DFT results

As measured, AlN (hexagonal, P63mc) has a formation enthalpy of -318 kJ/mol (298.15 K). Calculations on cubic AlN [F-43m] with B3LYP yield an E_f of -1.66 eV/atom.
Experimentally, KEuPSe4 (P21/m) has a = 6.847, b = 6.952, c = 9.044 Å (crystal structure refinement, on the paper's own axes). Calculations on KEuPSe4 [P2_1/m] with PBE yield a lattice parameter a of 6.940 angstrom, a b-axis length of 6.974 angstrom, a c of 9.247 angstrom and a lattice parameter β of 107.29 deg.
In the lab, SrF2 (Fm-3m) shows a bulk modulus of 68.08 GPa (fluorite, 300 K, isothermal, ultrasonic pulse). With HSE06+D3, we obtain for cubic SrF2 [Fm-3m] a K0 of 75 GPa.
Experimentally, Gd5Si3 (P63/mcm) has a = 8.51, c = 6.39 Å (Mn5Si3 type). Calculations on Gd5Si3 [P63/mcm] with rVV10 yield a lattice parameter a of 8.599 angstrom and a c of 6.427 angstrom.